First-principles data

Compound & Space group & System & Method & Result & experiment \\
\hline
tetragonal AuZn3 & I4/mmm, no. 139 & - & PET-OMat-S (machine-learned potential) & average volume per atom 15.5 Å^3/atom & AuZn3 (Pm-3n): volume 15.43 Å³/atom (diffraction) \\
RbScS2 & R3m & - & DFT-PBEsol & formation energy from the elements -1.77 eV atom⁻¹ & - \\
orthorhombic La4Pd4CuAg & Pmmm, no. 47 & superlattice with a 1 + 1 repeat & PET-OMat-S (machine-learned potential) & average volume per atom 24.3 Å^3/atom & - \\
trigonal NaLaNiCuAs2 & P3m1, no. 156 & superlattice with a 1 + 1 repeat & DFT-PBEsol & bulk modulus 55 GPa & - \\